First-principles data

## Mg2GeO4 (magnesium orthogermanate) [P-3m1]
PET-OMat-S+D3(BJ) (machine-learned potential) results
bulk modulus: 114 GPa
measured: Mg2GeO4 (Pnma): bulk modulus = 124.6 GPa (powder, synchrotron XRD in a diamond-anvil cell)

## Y3Au2Ga [P4/mmm], +1.5% uniaxial strain along [100], other dimensions held
MACE-MPA-0 (machine-learned potential) results
lowest optical phonon at the zone centre (negative if imaginary): 38.77 cm⁻¹

## NbVAu2 [P4/mmm], +0.75% biaxial strain in the (110) plane
r²SCAN results
volume: 16.4 Å³ per atom

## Ti3Mg2 [R-3m], -2.4% biaxial strain in the (0001) plane
r²SCAN results
volume: 18.3 Å³ per atom

## Y2In3Ga3N8 [P3m1]
PET-OMAD-S (machine-learned potential) results
shear modulus (Hill average): 42.97 GPa
Young's modulus (Hill average): 116.5 GPa
elastic constant C11: 202.4 GPa
elastic constant C12: 93.79 GPa
elastic constant C13: 96.67 GPa
elastic constant C33: 235.6 GPa

## Fe5Ga [Cmmm], -1.6% biaxial strain in the (001) plane
PBEsol+SOC results
magnetic moment: 1.91 μB per atom

## BC8 silicon, -1% biaxial strain in the (111) plane
GFN1-xTB (tight binding) results
volume: 19.9 Å³ per atom
measured: unstrained Si (Ia-3): volume = 18.26 Å³/atom (diffraction)

## PtRhAl2 [I4/mmm]
GGA-PBEsol results
density: 10.66 g/cm³
mean distance to the nearest neighbour: 2.627 Å
lattice constant a: 4.041 Å
lattice constant c: 6.712 Å
mean distance from the Rh site to its 8 nearest neighbours: 2.627 Å

## HgAl2Se2Te2 [C2]
GGA-PBEsol results
elastic Debye temperature: 197.9 K

## Mg2Ge2PSb3 [C2]
HSE06 results
electron effective mass: 0.11 electron masses

## AcZn2PN4 [I-42m], +0.75% biaxial strain in the (100) plane
r²SCAN results
energy relative to the unstrained cell: 0.989 meV/atom
mean in-plane stress, positive in tension: 1.671 GPa

## RbCrS2 [R3m], -2% biaxial strain in the (10-10) plane
MS-PBEl results
largest spin moment on one atom: 3.044 μB
energy relative to the unstrained cell: 6.793 meV/atom
mean in-plane stress, positive in tension: -2.486 GPa

## MnHgSeTe [P3m1]
r²SCAN results
remark: not the ground state
magnetic moment: 1.25 μB per atom

## BaB2SiSe6 [P1]
HSE06 results
remark: without LO-TO splitting
highest zone-center phonon: 647 cm⁻¹

## Hf4PtRh [P4/mmm]
LAK results
volume: 19.6 Å³ per atom

## CaSc2O4 [Fd-3m]
LDA results
remark: doubtful: it includes the strain energy of another functional's geometry
formation energy: -3.74 eV per atom

## CaZrN2 [R-3m]
PET-OMat-S (machine-learned potential) results
mean lattice thermal conductivity at 300 K: 9.674 W/(m K)
lattice thermal conductivity across the c axis at 300 K: 11.05 W/(m K)
lattice thermal conductivity along the c axis at 300 K: 6.929 W/(m K)
mean lattice thermal conductivity at 300 K with a single isotope of each element: 9.871 W/(m K)

## TaV2SiC4 [P3m1], +2% biaxial strain in the (10-10) plane
optB88-vdW results
density of states within about 0.2 eV of the Fermi level: 0.656 states/eV per atom
energy relative to the unstrained cell: 10.27 meV/atom
mean in-plane stress, positive in tension: 6.861 GPa

## Ba2LuPO6 [Fm-3m]
r2SCAN-L results
electron effective mass: 0.43 electron masses

## HfSeH2 [Pmn21]
GGA-PBEsol results
remark: without LO-TO splitting
highest zone-center phonon: 1409 cm⁻¹

## SrPtSi3 [I4mm]
GGA-PBEsol results
volume: 18.2 Å³ per atom

## In3GaSbAs3 [Amm2]
r²SCAN results
lattice constant a: 4.328 Å
lattice constant b: 8.633 Å
lattice constant c: 12.23 Å
density: 5.527 g/cm³
mean distance to the nearest neighbour: 2.576 Å
shortest distance from In to its first shell of neighbours: 2.623 Å

## In5PAsSb3 [Imm2], at 1 GPa
GGA-PBEsol results
volume: 30.7 Å³ per atom

## BaZnAg2Ga [I4mm]
GGA-PBEsol results
elastic constant C33: 76.26 GPa
elastic constant C44: 15.84 GPa
highest zone-centre vibration of the computed cell: 167.9 cm⁻¹
energy of mixing from BaZn3Ga and BaAg3Ga in the I4mm structure: -10.79 meV/atom
Poisson's ratio (Hill average): 0.381
longitudinal speed of sound in a polycrystal: 3.232 km/s

## ordered In0.25Al0.75Sb [Pmm2], -1.6% uniaxial strain along [100]
PBE0 results
computed smallest direct gap: 2.257 eV

## Co4Ni [Immm]
GGA-PBEsol results
formation energy: 0.01 eV per atom

## Sc3TaO7 [C2221]
DD-PBE0 results
computed band gap: 5.46 eV

## ordered BaTe0.25Se0.75 [R-3m]
PET-MAD-S 1.6+D3(BJ) (machine-learned potential) results
bulk modulus: 38 GPa

## SrCaGe2Se4 [P2/m], -2.4% biaxial strain in the (001) plane
optB88-vdW results
energy relative to the unstrained cell: 7.992 meV/atom
mean in-plane stress, positive in tension: -2.088 GPa

## HfTa2Ti3N6 [P-6m2]
HSE06 results
volume: 10.1 Å³ per atom

## Ti3NbC4 [R-3m]
r²SCAN results
density of states within about 0.2 eV of the Fermi level: 0.238 states/eV per atom

## CdHgZn2TeSe3 [Cm]
Stillinger-Weber (force field) results
transverse speed of sound in a polycrystal: 2.078 km/s
elastic Debye temperature: 231.4 K